Tl2CoCrF7 (Imma) by PBE+U => lattice parameter a 7.678 Å, unit cell dimension b 11.14 Å, cell parameter along the c axis 8.363 Å
Ga3PAs2 (P3m1), -3% uniaxial strain along [1-100] by GGA-PBEsol => electron effective mass m* 0.29 m0
IrPt2 (Immm), +2% biaxial strain in the (001) plane by revTPSS => calculated energy gap 0.00 eV
monoclinic ordered CuGaS0.5Se1.5 (C2, #5) by PET-OMAD-S (machine-learned potential) (remark: without LO-TO splitting) => ω_max(Γ) 316 1/cm
hexagonal Li3As (P63/mmc, #194) by GW (G₀W₀@PBEsol) => calculated energy gap 1.28 eV
Li2NbTaO6 (R-3) by SevenNet-l3i5 (machine-learned potential) => volume per atom 11.0 Å³/atom
tetragonal YIn2GaN4 (I4/mmm, #139), using the YSc2GaN4 cell parameters by r2SCAN meta-GGA => calculated lowest direct bandgap 1.232 eV
ZrTiO4 (P4/mmm) by r2SCAN meta-GGA => calculated energy gap 1.71 eV; vs experimental value: ZrTiO4 (alloy, Pbcn): band gap = 3.65 eV (diffuse reflectance at room temperature)
trigonal ordered MoS1.25Se0.75 (P3m1, #156) by PBE+D3(BJ) => hole eff. mass (directional harmonic avg.) 0.936 m0
trigonal NbWS2Te2 (P3m1, #156), uniaxial strain ∥ [11-20]: +3% by PBE+D3(BJ) => average lateral strain -0.594 %
Ta2W3Ge2Si8 (Fmm2), +1% biaxial strain in the (001) plane by r2SCAN meta-GGA => DOS within ~0.4 eV of EF 0.239 states/eV per atom, strain energy 3.956 meV per atom, mean in-plane stress (negative in compression) 4.421 GPa
rhombohedral LaGaSc2O6 (R3, #146) by GGA-PBE => E_form -3.03 eV per atom
γ-Ca2SiO4 (Pnma), -4.5% biaxial strain in the (001) plane by HSE06@PBE => calculated lowest direct bandgap 6.293 eV
tetragonal AgCuSn (I4/mmm, #139) by GGA-PBE => volume per atom 19.0 Å³/atom
rhombohedral Tl3AsSe3 (R3m, #160) by GGA-PBEsol => volume per atom 27.8 Å³/atom; vs experimental value: volume = 28.50 Å³/atom (diffraction)
monoclinic InGa3Al2N6 (Cm, #8), biaxial ε∥ = -1%, (001) plane by HSE06@PBE => calculated energy gap 2.90 eV
ScIn2BN4 (Pm) by PET-MAD-S 1.6 (machine-learned potential) => volume per atom 12.7 Å³/atom
cubic KCuCl3 (Pm-3m, #221) by optB88-vdW => calculated energy gap 0.00 eV
tetragonal ordered GaP0.75As0.25 (P-4m2, #115), biaxial ε∥ = -1.6%, (001) plane by r²SCAN+D3(BJ) => strain energy 5.080 meV per atom, mean in-plane stress (negative in compression) -2.462 GPa
Zr2SnMoS8 (P2/m) by GGA-PBEsol => DOS within ~0.4 eV of EF 0.292 states/eV per atom
Ag3CuNi2Sn2 (P-4m2), +0.8% biaxial strain in the (001) plane by GGA-PBEsol => volume per atom 15.4 Å³/atom
monoclinic Ru2PtNiGe4 (Pm, #6), uniaxial strain ∥ [100]: +1% by AM05 => DOS within ~0.4 eV of EF 0.435 states/eV per atom
CoC2N2S2, ultrathin sheet, uniaxially strained in-plane by +6%, normal to a shortest lattice vector by HSE03 => total magnetic moment per atom 0.14 μB/atom
cubic InBi (Fm-3m, #225) by DFT-LDA => volume per atom 29.3 Å³/atom; vs experimental value: InBi (P4/nmm): volume = 29.88 Å³/atom (diffraction)
monoclinic ordered Sn0.25Ge0.75S0.5Se0.5 (Pm, #6), uniaxial strain ∥ [010]: -2.4% by rev-vdW-DF2 => hole eff. mass (directional harmonic avg.) 0.410 m0, strain energy 2.257 meV per atom, uniaxial stress (tension positive) -1.286 GPa
orthorhombic tridymite (SiO2) (C2221, #20) by HSEsol => calculated energy gap 7.28 eV; vs experimental value: SiO2 (hexagonal, P3121): band gap = 8.9 eV (direct)
orthorhombic ordered Hf0.75Zr0.25O2 (Pmm2, #25), biaxial ε∥ = +0.75%, (100) plane by GGA-PBEsol => volume per atom 11.0 Å³/atom
hexagonal MgCu2VO4 (P-6m2, #187), biaxial ε∥ = -1%, (0001) plane by GGA-PBE => lattice parameter a 3.275 Å, cell parameter along the c axis 9.989 Å, calculated density 4.768 g/cm³, mean nearest-neighbor separation 1.928 Å, shortest bond length from V to its first coordination sphere 1.874 Å, largest V–ligand distance in the first coordination shell 1.891 Å
wurtzite CdTe (P63mc, #186) by GGA-PBE => wavenumber of the lowest-lying optical phonon at the Brillouin zone centre (negative if imaginary) 24.75 1/cm
rhombohedral ordered AlP0.5As0.5 (R3m, #160), +4.5% biaxial strain in (0001), no Poisson relaxation by GGA-PBEsol (remark: without LO-TO splitting) => ω_max(Γ) 388 1/cm
tetragonal ordered CsSnCl1.5Br1.5 (P-4m2, #115) by HSE06@PBE => calculated lowest direct bandgap 1.436 eV; vs experimental value: CsSnCl1.5Br1.5 (alloy, Pm-3m): band gap = 2.26 eV (diffuse reflectance)
WC-type ZrS by MACE-MPA-0 (machine-learned potential) => elastic stiffness c44 124.3 GPa, Poisson's ratio (Hill) 0.288, polycrystalline P-wave velocity 7.465 km s⁻¹, transverse acoustic velocity vT in polycrystalline form 4.071 km s⁻¹, Debye temperature from elastic wave velocities 518.5 K